Crystal	Symmetry	System	experiment	Theory	Volume per atom [A^3/atom]
ZrTiS<sub>2</sub>	Pmma	-	-	vdW-DF3-opt2	16.1
indium nitride	-	+2.25% biaxial strain in the (0001) plane	unstrained InN (P63mc): volume 15.39 Å³/atom (diffraction)	SCAN	15.9
La<sub>3</sub>IrCuNiAl<sub>3</sub>	P-62m	-	-	GGA-PBEsol	20.2
Ba<sub>2</sub>Cu<sub>3</sub>P<sub>3</sub>	Immm	-	-	GGA-PBEsol	19.2
ZrPt<sub>6</sub>Ag	P4/mmm	-	-	r2SCAN meta-GGA	16.0
CsCrO2	Fd-3m	-	-	MACE-MPA-0 (machine-learned potential)	20.8
ZrSc2Pt3Zn3	Amm2	-	-	r2SCAN meta-GGA	17.3
Sc2HfNiCu2Al3	Cm	-	-	GGA-PBEsol	15.9